1. double perovskite NbYBa2O6: r²SCAN+rVV10 total magnetic moment per atom 0.00 μ_B/atom
2. ZrOF2·6H2O in P2/m: r²SCAN+rVV10 total magnetic moment per atom 0.00 μ_B/atom
3. Ni3Si7P10 in Cm: DFT-r2SCAN total magnetic moment per atom 0.00 μ_B/atom
4. CuZnInF6 in R3: DFT-r2SCAN total magnetic moment per atom 0.00 μ_B/atom
5. NbTiB2 in Amm2: DFT-r2SCAN total magnetic moment per atom 0.00 μ_B/atom
6. Rh2HfMg in Fm-3m: DFT-r2SCAN total magnetic moment per atom 0.00 μ_B/atom
7. CrAgNaO4 in Pnma: r²SCAN+rVV10 total magnetic moment per atom 0.00 μ_B/atom
8. ZrSb2 in Pnma: DFT-r2SCAN total magnetic moment per atom 0.00 μ_B/atom
9. ScY4Si3 in P-31m: DFT-r2SCAN total magnetic moment per atom 0.00 μ_B/atom
10. Ti3O4F2 in P4/mmm: r²SCAN+rVV10 total magnetic moment per atom 0.00 μ_B/atom
11. Rb3BrF2 in P-3m1: DFT-r2SCAN total magnetic moment per atom 0.00 μ_B/atom
12. HfSc2Se4 in I4/mmm: DFT-PBEsol total magnetic moment per atom 0.00 μ_B/atom
13. full-Heusler MnRh2Ge: DFT-r2SCAN total magnetic moment per atom 1.25 μ_B/atom; vs measured: net moment = 1.16 μB/atom
14. TiIr in P4/mmm: DFT-PBEsol total magnetic moment per atom 0.00 μ_B/atom
15. Ni2MgO4 in P2/m: DFT-r2SCAN total magnetic moment per atom 0.00 μ_B/atom
16. Sr2Ti3O8 in Cmm2: DFT-r2SCAN total magnetic moment per atom 0.00 μ_B/atom